{"compound": "monoclinic Pd3Co", "space_group": "C2/c, no. 15", "method": "r2SCAN", "V/N [Å³ per atom]": 14}
{"compound": "monoclinic YGaN2", "space_group": "Cm, no. 8", "method": "LDA", "V/N [Å³ per atom]": 14}
{"compound": "CdZnAsF", "space_group": "P-6m2", "system": "at 6 GPa", "method": "LDA", "V/N [Å³ per atom]": 19}
{"compound": "CdZnSSe", "space_group": "R3m", "method": "PBE", "V/N [Å³ per atom]": 25}
{"compound": "W2C", "space_group": "P-31m", "method": "rSCAN", "V/N [Å³ per atom]": 12}
{"compound": "orthorhombic Si3CGe2", "space_group": "Imm2, no. 44", "system": "[010] axis strained uniaxially by +2%", "method": "PBE", "V/N [Å³ per atom]": 18}
{"compound": "TlBr", "space_group": "F-43m", "method": "CHGNet 0.3.0 (machine-learned potential)", "V/N [Å³ per atom]": 54, "experiment": "TlBr (Pm-3m): volume 31.52 Å³/atom (diffraction)"}
{"compound": "trigonal Ga2AlN3", "space_group": "P3m1, no. 156", "system": "pressurized to 9 GPa", "method": "PBEsol", "V/N [Å³ per atom]": 11}
{"compound": "orthorhombic ordered CdS0.75Se0.25", "space_group": "Pmm2, no. 25", "system": "ε_biax = +0.8% in the (001) plane", "method": "PBE", "V/N [Å³ per atom]": 27}
{"compound": "orthorhombic NaTaO3", "space_group": "Pnma, no. 62", "system": "pressurized to 8 GPa", "method": "PBEsol", "V/N [Å³ per atom]": 11, "experiment": "NaTaO3 (Pnma) at ambient pressure: volume 11.74 Å³/atom (diffraction)"}
{"compound": "rock-salt InN", "space_group": "Fm-3m", "method": "r2SCAN", "V/N [Å³ per atom]": 13, "experiment": "InN (P63mc): volume 15.39 Å³/atom (diffraction)"}
{"compound": "monoclinic ordered Mg0.4Zn0.6O", "space_group": "Cm, no. 8", "system": "ε_biax = +2.4% in the (001) plane", "method": "MACE-MPA-0 (machine-learned potential)", "V/N [Å³ per atom]": 13}
{"compound": "CoNi4Si10", "space_group": "I4/mmm", "system": "+2% biaxial strain in the (001) plane", "method": "GFN1-xTB (tight binding)", "V/N [Å³ per atom]": 15}
{"compound": "WMo", "space_group": "R3", "method": "r2SCAN", "V/N [Å³ per atom]": 16}
{"compound": "Cr3Si-type V3As", "system": "ε_biax = +0.5% in the (110) plane", "method": "PBE", "V/N [Å³ per atom]": 13}
{"compound": "trigonal W3MoSe4Te4", "space_group": "P3m1, no. 156", "system": "ε_biax = -2% in the (0001) plane", "method": "rev-vdW-DF2", "V/N [Å³ per atom]": 22}
{"compound": "trigonal ordered GaP0.5As0.5", "space_group": "P3m1, no. 156", "method": "r2SCAN", "V/N [Å³ per atom]": 22}
{"compound": "Sn6O", "space_group": "P-31c", "method": "MACE-MPA-0 (machine-learned potential)", "V/N [Å³ per atom]": 24}
{"compound": "trigonal GeTi2C2Sn", "space_group": "P3m1, no. 156", "method": "PET-MAD-S 1.6 (machine-learned potential)", "V/N [Å³ per atom]": 17}
{"compound": "Ta2VN3", "space_group": "P-62m", "method": "PBEsol", "V/N [Å³ per atom]": 11}
{"compound": "Cu2FeSn", "space_group": "Amm2", "system": "at 4 GPa", "method": "PBE", "V/N [Å³ per atom]": 14}
{"compound": "trigonal ordered Ta0.375Nb0.625N", "space_group": "P3m1, no. 156", "system": "ε_biax = -3% in the (0001) plane", "method": "r2SCAN", "V/N [Å³ per atom]": 10}
{"compound": "rhombohedral YCl", "space_group": "R-3m, no. 166", "method": "PBE+D3(BJ)", "V/N [Å³ per atom]": 27}
{"compound": "B2NSb", "space_group": "P3m1", "system": "+1% biaxial strain in the (0001) plane", "method": "PBE", "V/N [Å³ per atom]": 12}